Simulation summary

1. intermetallic Hf4Mo (R-3m, no. 166), on the lattice of Ta4Mo: DFT (PBEsol) C33 316.8 GPa, C44 55.72 GPa, Poisson's ratio from the Hill-averaged bulk and shear moduli 0.359, isotropic aggregate V_P 4.308 km s⁻¹, transverse sound velocity v_t of the polycrystalline aggregate 2.019 km s⁻¹, Debye temperature Θ_D from the average sound velocity 262.7 K
2. ZrWSn2S8 (C2/m): SCAN (remark: doubtful: it includes the strain energy of another functional's geometry) E_form -0.73 eV atom⁻¹
3. BaRh2Sn (R-3m): hybrid DFT (HSE06) E_form -0.60 eV atom⁻¹
4. YbPd2Pt (P4/mmm), +1.6% biaxial strain in the (001) plane: SCAN+rVV10 atomic volume 15.9 Å3/atom
5. intermetallic Re4Mn9Co (P63/mmc, no. 194): DFT (PBE) atomic volume 14.4 Å3/atom
6. vanadium copper germanide (VCu2Ge) (I4/mmm, no. 139), +2% uniaxial strain along [110], other dimensions held: DFT (r2SCAN) density of electronic states g(E) within roughly 0.2 eV on either side of the Fermi level 0.827 states/eV per atom, average electron speed at the Fermi level 3.502 10⁵ m/s, E_strained − E_unstrained 4.614 meV per atom, stress along the uniaxial loading direction (positive for tension) 5.858 GPa
7. strontium ruthenium oxide (Sr3Ru2O7) (I4/mmm, no. 139): DFT (PBEsol) atomic volume 12.8 Å3/atom [experimental value: volume 12.96 Å³/atom (diffraction)]
8. silver bismuth fluoride (AgBi2F8) (C2/m, no. 12), at 20 GPa: DFT (r2SCAN) longest F bond length in the first coordination shell 2.995 Å, volume change -18.00 %
9. intermetallic Co4AgTi5 (P4/mmm, no. 123): DFT (PBEsol) E_form -0.32 eV atom⁻¹
10. ordered SnS0.75Se0.25 (Amm2, no. 38): hybrid DFT (HSE06) calculated band gap 0.61 eV [experimental value: SnS0.75Se0.25 (alloy, orthorhombic, Pnma): smallest direct gap 1.2 eV (film, UV-Vis transmission)]
11. intermetallic Nb3Cr (Immm, no. 71): DFT (PBEsol) atomic volume 16.0 Å3/atom
12. tantalum tungsten tin sulfide (TaWSn2S8) (P3m1, no. 156): rVV10 density of electronic states g(E) within roughly 0.4 eV on either side of the Fermi level 0.277 states/eV per atom
13. chromium boride (Cr2B3) (Cmcm, no. 63), +1% uniaxial strain along [010], other dimensions held: DFT (r2SCAN) density of electronic states g(E) within roughly 0.2 eV on either side of the Fermi level 0.575 states/eV per atom, E_strained − E_unstrained 1.394 meV per atom, stress along the uniaxial loading direction (positive for tension) 6.135 GPa
14. AgCdSeF (P4/nmm, no. 129): DFT (r2SCAN) density 7.449 g cm⁻³, mean nearest-neighbor separation 2.574 Å, lattice parameter along the a axis 3.909 Å, cell length c 9.287 Å, average distance from the Cd site to its 4 nearest neighbors 2.368 Å
15. ScFeBC (P4/nmm, no. 129): DFT (PBEsol) atomic volume 10.6 Å3/atom
16. lithium silicide (Li8Si) (I4/mmm, no. 139): RPA@r2SCAN E_form -0.08 eV atom⁻¹
17. ZnCuMo2O8 (P-1), at 16 GPa: DFT (PBEsol) maximum local spin moment 0.355 μ_B
18. CaCoIn (Pnma), at 1.5 GPa: r2SCAN+SOC density of electronic states g(E) within roughly 0.4 eV on either side of the Fermi level 0.947 states/eV per atom
19. zirconium palladium silicide (Zr2PdSi2) (Immm, no. 71), at 3 GPa: CHGNet 0.3.0 (machine-learned potential) atomic volume 16.8 Å3/atom
20. 2H-TaSe2 (P63/mmc, no. 194), -2% uniaxial strain along [11-20]: HISS+SOC density of electronic states g(E) within roughly 0.2 eV on either side of the Fermi level 0.446 states/eV per atom
21. calcium tungsten oxide (Ca3W2O7) (I4/mmm, no. 139): DFT (PBEsol) (remark: without LO-TO splitting) maximum zone-center phonon frequency (no LO-TO splitting) 752 cm-1
22. Hf2MoSiC4 (P3m1, no. 156), P3m1 order with 40% unlike pairs: DFT (r2SCAN) density of electronic states g(E) within roughly 0.4 eV on either side of the Fermi level 0.279 states/eV per atom
23. cesium rubidium chromium fluoride (Cs2RbCrF6) (Fm-3m, no. 225): PBEsol+SOC maximum local spin moment 2.796 μ_B, maximum on-site orbital magnetic moment (absolute value) 0.036 μ_B
24. intermetallic Co2Pt2NiAl5 (Amm2, no. 38), +1.2% uniaxial strain along [010]: DFT (PBEsol) (remark: doubtful) maximum local spin moment 0.263 μ_B